| Compound | Symmetry | Case | Method | Remark | Result | experiment |
|---|---|---|---|---|---|---|
| BiOSbSr4 | I4mm, #107 | - | SevenNet-0 (machine-learned potential) | - | G_VRH 10.81 GPa; E_Hill 29.19 GPa; c11 68.21 GPa; c12 22.66 GPa; c13 19.73 GPa; c33 40.53 GPa | - |
| ordered SrTe0.25Se0.75 | R-3m, #166 | - | PBEsol | - | ΔE_f -2.0 eV/atom | - |
| B2F8Ta | C2/m, #12 | keeping the VB2F8 lattice | rVV10 | without LO-TO splitting | highest phonon wavenumber at q = 0 (without LO–TO splitting) 1208 1/cm | - |
| As4BePb2Zn | I-42m, #121 | - | revTPSS | - | computed band gap 0.0 eV | - |
| Cu2GeS2Se | Imm2, #44 | - | PBEsol | - | K_0 81 GPa | - |
| Na2PdF3Br | Amm2 | - | OFR2 | doubtful: the gap is so narrow that the bands may be inverted | directional harmonic mean hole mass ⟨1/m_h*⟩⁻¹ 0.977 m0 | - |
| BaLiN | P42/mmc, #131 | - | HSE06 | doubtful | computed smallest direct gap 0.549 eV | - |
| SrGeF6 | Fm-3m | +1.2% biaxial strain in the (111) plane | PBEsol | - | average high-frequency dielectric constant 1.874; mean long-wavelength refractive index 1.369; birefringence (n_e − n_o) -0.005; softest optical mode frequency at q = 0 (negative if unstable) -26.15 1/cm | - |
| IrMo7 | Pm-3, #200 | - | PET-MAD-S 1.6 (machine-learned potential) | - | ΔE_f 0.0 eV/atom | - |
| Hf3S2Se2Te2 | P3m1, #156 | under biaxial strain of -2.25% in the (0001) plane | HSE06+D3(BJ) | - | cell volume per atom 24 Å3/atom | - |
| Tl3IBr2 | Immm | - | BEEF-vdW | - | softest optical mode frequency at q = 0 (negative if unstable) 21.37 1/cm | - |
| Mg4Sc4ZnCu | Cmmm | - | SevenNet-l3i5 (machine-learned potential) | doubtful: it relaxed to a cell whose proportions differ from the given one's by over 8%; without LO-TO splitting | highest phonon wavenumber at q = 0 (without LO–TO splitting) 218 1/cm | - |
| Ba3BiO | Pm-3m, #221 | - | HSE06 | - | density of states within about 0.2 eV of the Fermi energy 0.486 states/eV per atom | - |
| ordered Sc0.6Ga0.4N | C2/m, #12 | - | r²SCAN | without LO-TO splitting | highest phonon wavenumber at q = 0 (without LO–TO splitting) 650 1/cm | - |
| AgAu4Sn | F-43m, #216 | - | r²SCAN+rVV10 | - | ΔE_f 0.1 eV/atom | - |
| VMnIn2 | F-43m | - | HSE06 | - | computed band gap 0.0 eV | - |
| CaMgSSe | Amm2, #38 | - | revTPSS | - | computed band gap 2.8 eV | - |
| stannite-type CdCu2SnTe4 | - | [100] axis strained by +2.25%, remaining dimensions unchanged | HSE06 | - | computed smallest direct gap 0.653 eV; E_strain 2.965 meV atom⁻¹; σ_uniaxial (tensile > 0) 1.369 GPa | - |
| trigonal AgC2N3 | P3121 | - | r²SCAN | - | cell volume per atom 14 Å3/atom | AgC2N3 (Pnma): volume 14.53 Å³/atom (diffraction) |
| GaInPSb | P3m1, #156 | - | WC | without LO-TO splitting | highest phonon wavenumber at q = 0 (without LO–TO splitting) 333 1/cm | - |
| ClI2Rh | C2/m, #12 | - | r²SCAN+D3(BJ)-ATM | - | ΔE_f -0.7 eV/atom | - |
| L10 IrTa | - | under uniaxial strain of +1.5% in the [100] direction | PBEsol | without LO-TO splitting | highest phonon wavenumber at q = 0 (without LO–TO splitting) 175 1/cm | - |
| TaPt2Ag | I4/mmm | on the lattice of HfPt2Ag | PBEsol | - | intrinsic resistivity at 300 K 37 μΩ cm | - |
| GeIr3Pt3Si2 | P-62m, #189 | - | r²SCAN | - | ΔE_f -0.3 eV/atom | - |